DFT results

formula; symmetry; system; method; remark; result; expt.
InSb; Pmmn; uniaxial ε_[100] = -2.25%, ε_⊥ = 0; DFT-PBE; -; "mean nearest-neighbor separation 3.067 Å; min. Sb–1NN distance 3.067 Å; longest Sb bond length in the first coordination shell 3.268 Å"; -
CaPd2Si2; I4/mmm; -; DFT-PBEsol; without LO-TO splitting; highest Γ-point phonon frequency 399 1/cm; -
Nb3Pb; Pm-3m; -; DFT-r2SCAN; doubtful: the k-mesh, or the interpolation on it, may be too coarse; "density of states within about 0.2 eV of the Fermi energy 0.931 states/eV per atom; mean magnitude of the group velocity on the Fermi surface 3.292 10⁵ m/s"; -
YFeNi4Se8; F-43m; under an applied pressure of 6 GPa; DFT-PBE; -; "density of states within about 0.4 eV of the Fermi energy 0.649 states/eV per atom; spin polarisation of the electronic states near the Fermi level -21.43 %; largest single-site spin moment (m_max) 2.594 Bohr magnetons"; -
WTiSi2; Pmc21; -; DFT (LDA); doubtful: it includes the strain energy of another functional's geometry; enthalpy of formation -0.45 eV atom⁻¹; -
SbTe4; P4/mcc; -; DFT-r2SCAN; -; computed bandgap energy 0.00 eV; -
HgCd2S2Se; P3m1; shear strain of +4.5% between the [0001] and [11-20] directions; DFT-PBEsol; -; "mean nearest-neighbor separation 2.553 Å; min. S–1NN distance 2.536 Å; longest S bond length in the first coordination shell 2.549 Å"; -
C15 CaAl2; Fd-3m; -; vdW-DF-cx; -; density of states within about 0.2 eV of the Fermi energy 0.456 states/eV per atom; -
Ba3Mg2Bi3; P-4m2; at 6 GPa; PBE+D3; doubtful: the average over energy may be far from the value at the Fermi level itself, and can even change the other way; density of states within about 0.2 eV of the Fermi energy 0.384 states/eV per atom; -
GaN; P63/mmc; -; DFT-HSE06; -; computed smallest direct gap 2.870 eV; GaN (wurtzite, P63mc): band gap 3.4 eV (optical)
Ge2BiSb3Te8; R3m; +1.5% biaxial strain in the (0001) plane; optB88-vdW; -; "strain energy 2.956 meV per atom; direction-averaged in-plane stress σ_ip (positive for tension) 0.933 GPa"; -
NiAgSn2Al2; P-6m2; in the unit cell of SbAgSn2Al2; DFT-PBEsol; doubtful; density of states within about 0.2 eV of the Fermi energy 0.557 states/eV per atom; -
YZnGaO4; R3m; -; LDA (VWN); -; computed bandgap energy 2.30 eV; -
BAl5N5P; P3m1; uniaxial strain ∥ [0001]: +0.8%; HSE06@PBE; -; computed smallest direct gap 2.355 eV; -
ZrO2; P4_2/nmc; under an applied pressure of 1.5 GPa; DFT (LDA); -; "lowest zone-center optical phonon frequency (negative if imaginary) 145.7 1/cm; ⟨ε_∞⟩ 5.605; directionally averaged long-wavelength refractive index 2.367; optical anisotropy Δn (n_e − n_o) -0.104"; "ZrO2 (baddeleyite, P21/c) at ambient pressure: size of the birefringence 0.07 (greatest minus least index); ZrO2 (tetragonal, P42/nmc): refractive index 2.05 (film, visible region, approximate); ZrO2 (tetragonal, P42/nmc) at ambient pressure: electronic permittivity 4.9 (orientation average)"
CaCu5-type LaNi5; -; biaxial ε_∥ = -1.5%, (11-20) plane; DFT-PBEsol; -; "spin polarisation of the electronic states near the Fermi level -15.96 %; largest single-site spin moment (m_max) 0.269 Bohr magnetons; strain energy 5.248 meV per atom; direction-averaged in-plane stress σ_ip (positive for tension) -3.813 GPa"; -